When TlSnSe3 in P-1 is calculated with r2SCAN+rVV10, the volumetric mass density is 6.37 g cm⁻³, the E_hull (compound itself excluded from the hull) is 30 meV per atom and the crystal binding energy relative to isolated atoms is 3.18 eV atom⁻¹.
When Sr7Mo4O19 in C2/m is calculated with a calculation of effective masses (r2SCAN on HSE06's structure, without spin-orbit coupling), the magnitude of the exchange splitting of the conduction band edge is 0.00 eV, the energy of the next band above the CBM at the same k-point, relative to the CBM is 0.06 eV, the minimum splitting between the top two valence bands near the VBM is 0.00 eV, the minimum eigenvalue of the hole effective-mass tensor is 7.42 m₀, the maximum eigenvalue of the hole effective-mass tensor is 15.92 m₀ and the energy separation between the VBM and the opposite-spin valence band edge is 0.00 eV.
We ran Ziman's formula (on r2SCAN's electron-phonon coupling, with PBEsol's spin-orbit correction) on Cu3SbSe4 in I-42m and found that its temperature coefficient of the phonon-limited resistivity at room temperature (r2SCAN, with any spin-orbit correction) is 0.350 % per K.
We ran r²SCAN on trirutile-type nickel tantalate and found that its G is 95 GPa and its E is 247 GPa.
When thortveitite-type calcium pyroarsenate is calculated with HSE06 with spin-orbit coupling where it matters, averaged at 300 K, over all directions, the ⟨m_h*⟩ (HSE06) is 3.06 m₀.
We ran PBEsol on Mn2Co3Si in P-3m1 and found that its lowest principal resistivity ρ_min at room temperature (phonon scattering only) is 10.03 μΩ-cm, its average current spin polarisation with electron–phonon scattering alone is 100 %, its magnitude of the mean spin polarization P of the phonon-limited conductivity is 100 % and its phonon-limited current spin polarization P, maximized over direction is 100 %.
We ran r²SCAN on SrPd3As2 in C2/m and found that its volumetric mass density is 8.18 g cm⁻³, its E_hull (compound itself excluded from the hull) is -16 meV per atom, its crystal binding energy relative to isolated atoms is 4.09 eV atom⁻¹ and its density of states at the Fermi energy is 0.44 per eV per atom.
We ran r²SCAN on Ca2BeN2(110) in I4/mmm and found that its ionisation energy is 3.71 eV.
We ran r²SCAN on LiNbO3-type magnesium metastannate and found that its high-frequency dielectric constant ε_∞ (r2SCAN) is 3.74.
We ran r²SCAN on Na2Sb4O11(01-12) in R-3c (remark: may be polar) and found that its E_surf is 1.26 J m-2.
We ran PBEsol, with HSE06's band energies on AgHgCdAlS4 in I-4 (carriers: electrons) and found that its acoustic phonon contribution to electron resistivity (to the nearest 5%) is 5 % and its conduction-band density-of-states mass from the HSE06 band structure is 0.20 m₀.
We ran r²SCAN on FePd5 in Cmmm and found that its largest atomic magnetic moment is 3.59 μ_B, its μ_0M is 0.70 T, its Fermi-level spin polarization magnitude is 66 % and its FM stabilisation energy against the most favourable competing order is 72 meV per magnetic atom.
When SnTe3(012) in P21/m is calculated with r2SCAN+rVV10, the workfunction is 5.02 eV.
When Ba4LaO5 in I4 is calculated with r2SCAN+rVV10, the ΔE_f is -2.91 eV atom⁻¹.
We ran r2SCAN, quasi-harmonic to first order on Mg3ZnSe4 in P-43m and found that its mean linear thermal expansion coefficient at room temperature from r2SCAN is 6.5 10⁻⁶/K, its r2SCAN average linear TEC in the range 300–1000 K is 7.3 10⁻⁶/K, its mode-averaged Grüneisen parameter at room temperature calculated with the r²SCAN functional is 0.68 and its r2SCAN thermal pressure coefficient at room temperature is 1.02 MPa/K.
We ran Boltzmann equation in r2SCAN+rVV10 on ZnInAsSe in R3m and found that its off-diagonal share of the lattice thermal conductivity at room temperature from r2SCAN Boltzmann transport is 1.00 %, its lattice thermal conductivity anisotropy ratio κ_max/κ_min at room temperature (BTE, r2SCAN) is 1.08, its minimum principal component of κ_ph(300 K) from the BTE at the r²SCAN level is 9.84 W m-1 K-1, its mean relative phonon linewidth at room temperature (BTE, r2SCAN) is 1.60 % and its average lattice thermal conductivity at room temperature (r2SCAN+rVV10) is 10.1 W m-1 K-1.
We ran r2SCAN+rVV10 on Dy4Hg5Zn2 in P2/m and found that its ΔE_f is -0.48 eV atom⁻¹.
We ran HSE06 on Cs2CuNbTe4 in Fddd and found that its calculated smallest valence-to-conduction band separation at the same k-point is 1.94 eV.
We ran r2SCAN+rVV10 on Zr5InBi3 in P63/mcm and found that its calculated bandgap is 0.00 eV.
We ran AMSET without the carriers' screening of phonons (r2SCAN's bands fitted to HSE06's, with spin-orbit coupling) on LaAgOSe in P4/nmm and found that its relative contribution of polar optical phonons to hole scattering in the pure crystal at 900 K is 99 %, its AMSET p-type PF_best/PF_worst at 900 K and the optimal doping for the best axis is 8.7, its p-type PF_max (AMSET, best axis, 900 K) is 5.8 μW/(cm K²), its AMSET electrical conductivity at 900 K for a hole concentration of 10¹⁹ cm⁻³ is 5 S/cm and its μ_h (p = 10¹⁹ cm⁻³, 900 K, AMSET) is 3 cm² V⁻¹ s⁻¹.
We ran r²SCAN on LuZn3P3 in Cmcm (treated as non-magnetic) and found that its volumetric mass density is 5.82 g cm⁻³ and its crystal binding energy relative to isolated atoms is 3.41 eV atom⁻¹.
When HfZrN2(10-17) in R-3m is calculated with PBEsol, the E_surf is 2.25 J m-2.
We ran r2SCAN+rVV10 on AgI in P63mc and found that its V/N is 31.8 Å3/atom. Measurements on AgI (P6mm) find a volume of 34.45 Å³/atom (diffraction).
When Cs2TeS2(100) in Cmc21 is calculated with r2SCAN+rVV10, the E_surf is 0.34 J m-2.